DFT results

compound	space group	system	functional	remark	result	measured
NbAu5	Cmmm	-2.4% uniaxial strain along [001]	GGA-PBEsol	-	average DOS within approximately ±0.2 eV of the Fermi level 0.840 states/eV per atom; ΔE vs. the undeformed cell 1.530 meV atom⁻¹; axial stress under uniaxial loading (tensile positive) -1.295 GPa	-
CaY2O4	Cmcm	-	r2SCAN+D3(BJ)	-	ΔEf -3.7 eV atom⁻¹	-
ZnSnBi2	I-42d	-	HSE	without LO-TO splitting	maximum zone-center phonon frequency (no LO-TO splitting) 169 cm⁻¹	-
CaInIrLa	No. 38	-	r2SCAN+SOC	-	atomic volume 27 Å³/atom	-
Hf2MoC3	P-3m1	-	PET-OMat-S (machine-learned potential)	-	elastic stiffness c44 202.1 GPa; Hill-averaged Poisson ratio 0.223; vL (polycrystal) 6.643 km s⁻¹; S-wave velocity of the polycrystalline material 3.968 km s⁻¹; Debye temperature from elastic wave velocities 576.2 K	-
Ca3La2	R-3m	-	HISS	-	average DOS within approximately ±0.2 eV of the Fermi level 0.899 states/eV per atom	-
AgCd4Ga2NaSe8	No. 6	-	r²SCAN	-	atomic volume 27 Å³/atom	-
c-N4Zr3	No. 220	-	HSE	-	calculated energy gap 1.6 eV	band gap 1.6 eV (cubic Th3P4 type, direct; spectroscopy combined with theory, soft X-ray spectroscopy)
B2GeMo4Sn	No. 187	-	DFT-LDA	-	average DOS within approximately ±0.2 eV of the Fermi level 0.498 states/eV per atom	-
Al2AuTi	No. 123	-	MACE-MPA-0 (machine-learned potential)	-	modulus of rigidity (Hill average) 70.64 GPa; Young's modulus E in the Hill approximation 180.1 GPa; elastic stiffness c11 205.8 GPa; elastic stiffness c12 87.81 GPa; elastic stiffness c13 102.7 GPa; elastic stiffness c33 202.3 GPa	-
NiPSr	No. 187	-	DFT-LDA	-	average DOS within approximately ±0.2 eV of the Fermi level 0.624 states/eV per atom; mean Fermi velocity ⟨vF⟩ 4.340 10⁵ m/s	-
zinc-blende BP	F-43m	-2.4% biaxial strain in the (111) plane	SOGGA	-	calculated energy gap 0.8 eV	unstrained BP (F-43m): band gap 2.2 eV (powder, optical spectroscopy)
Cu3La2O6Y	No. 12	-	HSE	-	calculated energy gap 3.9 eV	-
BrCsO4	No. 216	-	GGA-PBEsol	doubtful: two programs disagree under PBEsol; without LO-TO splitting	maximum zone-center phonon frequency (no LO-TO splitting) 848 cm⁻¹	-
CGe3Sn6	No. 160	pressurized to 6 GPa	DFT-LDA	-	calculated energy gap 0.0 eV	-
CsK3S2	P-4m2	-	GGA-PBEsol	-	static dielectric constant 7	-
W3Co	Pm-3n	on the lattice of V3Co	r²SCAN	doubtful: two programs disagree under PBEsol	magnetic moment 0.3 μ_B/atom	-
wurtzite InP	-	-0.8% strain applied along the [11-20] axis	HSE	-	average lateral strain 0.212 %	-
LuMgNO	P4/mmm	-	r²SCAN	-	lattice parameter along the a axis 3.261 Å; c-axis lattice parameter 4.464 Å; D_calc 8.018 g/cm^3; average distance from each atom to its closest neighbor 2.232 Å; minimum first-shell distance around Mg 2.232 Å; maximum first-shell bond length around magnesium 2.306 Å	-
Hg2MgS6Zn3	No. 156	pressurized to 2 GPa	GW (G0W0@HSE06)	-	calculated direct band gap 2.236 eV	-
Al3Co4Ge	No. 123	(001) plane strained biaxially by -3%	GGA-PBEsol	-	lattice parameter along the a axis 2.751 Å; c-axis lattice parameter 11.80 Å; D_calc 7.240 g/cm^3; average distance from each atom to its closest neighbor 2.420 Å; minimum first-shell distance around Co 2.409 Å; maximum first-shell bond length around cobalt 3.006 Å	-
HfRu3Zr2	No. 123	-1.5% strain applied along the [001] axis	r²SCAN	-	lattice parameter along the a axis 3.260 Å; c-axis lattice parameter 9.606 Å; D_calc 10.80 g/cm^3; average distance from each atom to its closest neighbor 2.803 Å; minimum first-shell distance around Hf 2.796 Å; maximum first-shell bond length around hafnium 2.796 Å	-
TiTaSb	I4/mmm	+5.4% shear strain between [001] and [110]	GGA-PBEsol	-	softest optical mode frequency at q = 0 (negative if unstable) 94.61 cm⁻¹	-
CuIn2AsTe2	I-4m2	-	HSE	-	calculated direct band gap 0.614 eV	-